{"compound": "L10 NiPt", "space_group": "P4/mmm", "system": "(110) facet, d_slab = 7.7 Å", "method": "LDA (VWN)", "remark": "doubtful: it includes the strain energy of another functional's geometry", "specific surface energy [J/m^2]": 2.6}
{"compound": "Ti2SeS", "space_group": "Imm2", "method": "DFT (PBEsol)", "average DOS within approximately ±0.4 eV of the Fermi level [states/eV per atom]": 0.335}
{"compound": "Rb₂S (rubidium sulphide)", "system": "thin (111)-oriented layer, slab thickness of about 9 Å", "method": "PBEsol+SOC", "ionization energy [eV]": 2.9}
{"compound": "KBiS2", "space_group": "R-3m", "system": "(11-20) surface, 12.3 Å film", "method": "PBE0@PBE", "calculated direct band gap [eV]": 3.275, "measured": "bulk KBiS2 (alloy, Fm-3m): band gap = 1.23 eV (diffuse reflectance)"}
{"compound": "Hf3Sb2S3", "space_group": "P-62m", "system": "(10-10) surface, 12.5 Å film", "method": "DFT (PBEsol)", "electron work function [eV]": 4.4}
{"compound": "ordered Hf₀.₅Ti₀.₅O₂", "space_group": "C2/m", "method": "DFT (PBEsol)", "calculated energy band gap [eV]": 2.7, "measured": "Hf0.5Ti0.5O2 (orthorhombic, Pbcn): optical gap = 3.42 eV (film, annealed, indirect allowed transition, XPS Hf:Ti 0.38:0.62, optical absorption)"}
{"compound": "NaCl-type gadolinium monoantimonide", "method": "DFT (PBE)", "remark": "doubtful", "average DOS within approximately ±0.2 eV of the Fermi level [states/eV per atom]": 0.156, "DOS spin polarization near E_F [%]": 8.92}
{"compound": "Ga₂AlP₃", "system": "thin (010)-oriented layer, ~12 Å slab cut parallel to the {110} planes of the cubic parent structure", "method": "r2SCAN meta-GGA", "ionization energy [eV]": 5.8}
{"compound": "Al₃GaTe₂SeS", "space_group": "P3m1", "method": "PBE+D3(BJ)", "calculated energy band gap [eV]": 0.7}
{"compound": "BaIn₂SiGe", "space_group": "I4mm", "system": "(100) facet, d_slab = 6.9 Å", "method": "PET-OMat-S (machine-learned potential)", "specific surface energy [J/m^2]": 0.4}
{"compound": "zinc-blende Si₀.₅Ge₀.₅", "system": "(110) facet, hydrogen-terminated film, 5.9 Å thick", "method": "DFT (PBEsol)", "CBM depth below vacuum [eV]": 3.2}
{"compound": "Ca2Nb2O7", "space_group": "Fd-3m", "system": "Zr substituting for Nb, 1 in 8", "method": "DFT (PBE)", "calculated largest eigenvalue gap in the neighborhood of the Fermi level [eV]": 2.681, "calculated energy of the lowest unoccupied state relative to the highest occupied state [eV]": 0.000, "measured": "undoped Ca2Nb2O7 (phase not stated): band gap = 4.3 eV (powder)"}
{"compound": "Ag5Pb2O6", "space_group": "P-31m", "system": "neutral Ag-on-Pb antisite, 26-atom cell", "method": "r2SCAN meta-GGA", "average outward breathing displacement of the defect's nearest neighbours [angstrom]": 0.039, "largest displacement of a host atom [angstrom]": 0.372}
{"compound": "luzonite AlGa3As4", "space_group": "P-43m", "method": "PW91", "polycrystalline shear modulus in the Voigt-Reuss-Hill approximation [GPa]": 40.20, "Hill Young's modulus E_H [GPa]": 99.89, "enthalpy of mixing ΔH_mix from the F-43m end members GaAs and AlAs [meV/atom]": 2.240, "Hill-averaged Poisson ratio": 0.242, "empirical Vickers hardness estimate [GPa]": 6.071, "polycrystalline P-wave velocity [km/s]": 5.029}
{"compound": "Bi₂Sb₂Te₅Se", "system": "two-dimensional (2D) nanosheet", "method": "HSE06@PBE", "remark": "doubtful", "CBM depth below vacuum [eV]": 4.1}
{"compound": "TiAg", "space_group": "P4/nmm", "system": "(100) facet, d_slab = 5.7 Å", "method": "optB86b-vdW", "electron work function [eV]": 3.9}
{"compound": "PdNiSi₂", "space_group": "P2₁/m", "system": "(010) facet, d_slab = 10.2 Å", "method": "MACE-MPA-0 (machine-learned potential)", "specific surface energy [J/m^2]": 1.6}
{"compound": "ordered Ba₀.₅Sr₀.₅F₂", "space_group": "R-3m", "method": "DFT (PBEsol)", "formation energy from the elements [eV per atom]": -4.1}
{"compound": "Li₄CoCuIn₂", "space_group": "R3m", "system": "nickel at the lithium position (next to 1 Co, 3 Cu and 4 Li), 1-in-16 replacement", "method": "DFT (PBEsol)", "average DOS within approximately ±0.4 eV of the Fermi level [states/eV per atom]": 0.539, "DOS spin polarization near E_F [%]": -2.60}
{"compound": "NiPS₃ (nickel thiophosphate)", "space_group": "C2/m", "system": "two-dimensional (2D) nanosheet, 1-layer", "method": "DFT-LDA", "remark": "not the ground state; doubtful: it includes the strain energy of another functional's geometry", "formation energy from the elements [eV per atom]": -0.3}
{"compound": "InAl₅N₆", "space_group": "Cm", "system": "boron at the aluminum position (site 4 of 5), 1-in-10 replacement", "method": "DFT (PBEsol)", "substitution energy E_sub [eV]": 2.8}
{"compound": "L12 LaPd₃", "space_group": "Pm-3m", "method": "DFT (PBEsol)", "mean atomic volume [Å3/atom]": 18, "measured": "volume = 18.85 Å³/atom (diffraction)"}
{"compound": "PdSi (palladium monosilicide)", "space_group": "P4/nmm", "system": "(100) facet, d_slab = 13.6 Å", "method": "DFT-LDA", "remark": "doubtful", "average DOS within approximately ±0.2 eV of the Fermi level [states/eV per atom]": 0.271}
{"compound": "InGa₂Al₃N₆", "space_group": "P3m1", "system": "iron at the gallium position (site 1 of 2), 1-in-6 replacement", "method": "DFT (PBEsol)", "remark": "doubtful", "substitution energy E_sub [eV]": 2.0}